First-principles data

| crystal | space group | case | functional | remark | net spin moment [μB/atom] | measured |
|---|---|---|---|---|---|---|
| MnPdGe | P-62m, no. 189 | (10-10) slab, 10.0-Å-thick slab | LDA | - | 1.12 | - |
| nickel | - | (001) slab, 3.5-Å-thick slab | vdW-DF-cx | - | 0.70 | - |
| α-FeSO4 | Cmcm | - | PBEsol | - | 0.67 | - |
| FePt2Ni | P4/mmm, no. 123 | (110) slab, 3.8-Å-thick slab | LDA | - | 1.22 | - |
| VCrBr5Cl | - | atomically thin sheet | HSE06 | - | 0.62 | - |
| NiSnBr6 | R3, no. 146 | - | rev-vdW-DF2 | - | 0.25 | - |
| TcNi3 | Pm-3m, no. 221 | - | r²SCAN | - | 1.01 | - |
| CoPtNi | P2/m, no. 10 | (001) slab, 6.4-Å-thick slab | vdW-DF-cx | - | 1.03 | - |
| A-type cerous oxide | - | (0001) slab, 5.9-Å-thick slab | revPBE | - | 0.40 | - |
| Mn3Co3AsSbP | P-6, no. 174 | - | r²SCAN | - | 1.36 | - |
| Co4C | Pm-3m, no. 221 | - | PW91 | - | 1.15 | - |
| TiFeSb | F-43m, no. 216 | (110) slab, 10.4-Å-thick slab | BLYP | - | 0.25 | - |
| cobalt metal | - | (111) slab, approx. thickness 8 Å, Pd instead of the outermost Co | AM05 | - | 0.94 | - |
| EuAl4 | I4/mmm, no. 139 | - | LDA | - | 1.39 | saturation moment per atom = 1.36 μB (tetragonal BaAl4-type, single crystal, in a saturating field, 2 K, magnetisation versus field) |
| MnCrAl2O4Cl4 | Fmm2, no. 42 | atomically thin sheet, 2-layer-thick film | rVV10 | - | 0.58 | - |
| silver chromium disulfide | R3m, no. 160 | (11-20) slab, 5.2-Å-thick slab | PBEsol | - | 0.75 | - |
| FeNiB | Fmmm, no. 69 | - | LDA | - | 0.37 | - |
| MnCo2ZnF8 | Pm, no. 6 | - | r²SCAN | - | 0.92 | - |
| vanadyl molybdate | P4/n, no. 85 | atomically thin sheet, 2-layer-thick film | vdW-DF-cx | - | 0.13 | - |
| CrMn2O6 | Cmce, no. 64 | atomically thin sheet, 2-layer-thick film | PBE+D3(BJ) | - | 0.89 | - |
| Mn2P2As3Cl3 | P31m | - | PBE | - | 0.87 | - |
| TiAu2 | I4/mmm, no. 139 | - | PBEsol | - | 0.10 | - |
| Heusler VMn2Al | Fm-3m | (110) surface, 4.1 Å film | PBE | doubtful | 0.77 | - |
| LiAgReI6 | R3, no. 146 | - | LDA | - | 0.33 | - |